| Formula | Symmetry | Case | Theory | Volume [Å³/atom] | observed |
|---|---|---|---|---|---|
| tetragonal BeMnSe2 | I-42d | - | r2SCAN+rVV10 | 20.4 | - |
| tetragonal NdCuSb2 | P4/nmm | - | r2SCAN | 24.1 | volume 23.15 Å³/atom (diffraction) |
| LiCrF6 | R-3 | - | r2SCAN+U | 11.6 | - |
| LiAlH4 | I-4 | - | r2SCAN | 15.4 | LiAlH4 (P21/c): volume 11.47 Å³/atom (diffraction) |
| monoclinic SrNb2O6 | P21/c | - | r2SCAN | 13.3 | volume 13.18 Å³/atom (diffraction) |
| hexagonal Ni3Be4B3 | P63mc | - | PBE | 8.2 | - |
| tetragonal MgVMnH6 | P4/nmm | spin-paired calculation | r2SCAN | 6.5 | - |
| triclinic AlWO4 | P-1 | - | HSE06 | 9.8 | AlWO4 (C2/m): volume 9.78 Å³/atom (diffraction) |